Computed values

LDA run on gamma-germanium monotelluride in Pnma finished: optical transition energy (median) = 1.415 eV
HSE06+D3(BJ) run on C3HClTe3 in P21/c finished: computed minimum direct band gap = 1.639 eV
PET-OMat-S+D3(BJ) (machine-learned potential) run on orthorhombic C2N2S2 (thiocyanogen) in P2_12_12_1 finished: atomic volume = 19.0 Å^3/atom
SevenNet-0 (machine-learned potential) run on MgTiFe4 in F-43m, -0.5% uniaxial strain along [111] finished: total energy per atom referenced to zero strain = 0.195 meV per atom, uniaxial tensile stress (negative in compression) = -0.969 GPa
mBEEF run on tetragonal Ir2PdPt in P4/mmm, on the lattice of Ir2PtNi finished: computed band gap = 0.00 eV
r2SCAN run on C14H4S12 in P-1 finished: conduction-band effective mass = 2.42 m_0
r2SCAN run on rhombohedral Cr3Fe3Ge2 in R32 finished: net spin moment = 0.71 μB per atom
PET-OMat-S (machine-learned potential) run on Pb3V2O7 in I4/mmm finished: wavenumber of the lowest-lying optical phonon at the Brillouin zone centre (negative if imaginary) = -51.88 cm^-1
rev-vdW-DF2 run on Lu2S3 in Pnma finished: optical transition energy (median) = 5.240 eV
OFR2 run on Ti3HfC4 in Cmmm finished: density of electronic states g(E) within roughly 0.2 eV on either side of the Fermi level = 0.143 states/eV per atom
HSE06 run on cubic FeNbO6Pb2 in Fm-3m, +0.8% uniaxial strain along [110] (remark: not the ground state) finished: computed band gap = 2.51 eV; vs expt.: unstrained PbFe0.5Nb0.5O3 (perovskite, Cm): band gap 2.67 eV (ceramic)
HSE06+D3 run on trigonal As2Bi4Se3 in P-3m1, -0.75% uniaxial strain along [1-100] finished: computed minimum direct band gap = 0.753 eV, total energy per atom referenced to zero strain = 0.535 meV per atom, uniaxial tensile stress (negative in compression) = -0.636 GPa
HSE06 run on cubic perovskite SrFeO3 in Pm-3m, +2% biaxial strain in the (111) plane finished: density of electronic states g(E) within roughly 0.2 eV on either side of the Fermi level = 0.069 states/eV per atom, degree of spin polarisation around EF = 100 %, maximum local spin moment = 3.720 μB; vs expt.: unstrained SrFeO3 (cubic perovskite, Pm-3m): ordered moment 2.7 μB (for Fe, spiral order, near-stoichiometric oxygen)
r2SCAN run on rhombohedral Al5As4In2Sb3 in R3m, +0.75% uniaxial strain along [0001] finished: total energy per atom referenced to zero strain = 0.530 meV per atom, uniaxial tensile stress (negative in compression) = 0.827 GPa
EAM (force field) run on orthorhombic CoFe2Ni3Pt2 in Pmmm, -1.5% uniaxial strain along [100] finished: total energy per atom referenced to zero strain = 0.476 meV per atom, uniaxial tensile stress (negative in compression) = -0.807 GPa
PBEsol run on tetragonal AuGaHg2Te4 in I-4 finished: bulk modulus K = 48 GPa